At the MACE-MPA-0 (machine-learned potential) level, GeSi2O6 (C2) (+2.4% uniaxial strain along [100]) shows a volume of 13.8 Å³ per atom. According to PET-OMAD-S (machine-learned potential), NiAs-type molybdenum mononitride (-2% uniaxial strain along [1-100]) has a volume of 9.7 Å³ per atom. As measured, unstrained MoN (P63mc) has a volume of 10.01 Å³/atom (diffraction). At the MACE-MPA-0 (machine-learned potential) level, Mn2AuZn (P4/mmm) shows a volume of 15.4 Å³ per atom. At the PET-OMat-S (machine-learned potential) level, CoRh4Al5 (P4/m) shows a volume of 13.2 Å³ per atom.